Simulation summary

Formula	Symmetry	Case	Functional	Remark	Result	experiment
Ba₂BiTaO₆	C2/m	-	DFT (PBE)	-	ΔHf -2.5 eV per atom	-
NaBH4	P42/nmc	started as P-421c	GW (G₀W₀@PBEsol)	-	calculated minimum direct energy gap 9.117 eV	-
ZrGeTe4	Cmc21	-	r2SCAN+D3(BJ)	-	atomic volume 30 Å^3/atom	volume = 29.04 Å³/atom (150 K, diffraction)
Ag₂PdO₂	Immm	-	WC	without LO-TO splitting	highest optical phonon frequency at Γ 474 cm^-1	-
Ag2Ga3	P-3m1	on the lattice of Ni2Ga3	DFT (PBE)	doubtful	D(E) averaged from about 0.2 eV below to about 0.2 eV above EF 0.324 states/eV per atom	-
InGaAs₂	P3m1	-	PBEsol+D3	-	atomic volume 25 Å^3/atom	-
Pb2MoO5	C2/m	+3% uniaxial strain along [100]	optB88-vdW	-	atomic volume 18 Å^3/atom	unstrained Pb2MoO5 (C2/m): volume = 17.19 Å³/atom (293 K, diffraction)
Nb₃MoCN₃	Pmm2	-	PET-OMat-S (machine-learned potential)	-	ΔHf -0.7 eV per atom	-
In2SeS	P3m1	P3m1 order with 33% unlike pairs	PET-OMat-S+D3(BJ) (machine-learned potential)	-	ΔHf -0.5 eV per atom	-
chalcopyrite BeSnAs2	I-42d	+1% uniaxial strain along [110]	DFT (LDA)	-	E_strained − E_unstrained 0.768 meV per atom; applied uniaxial stress (σ > 0 for tension) 1.167 GPa	-
diindium monoxide (In₂O)	Pn3̄m	-	revPBE	without LO-TO splitting	highest optical phonon frequency at Γ 229 cm^-1	-
η-Cu2In	P63/mmc	-	AM05	-	ΔHf 0.1 eV per atom	formation enthalpy = -24 kJ/mol (η)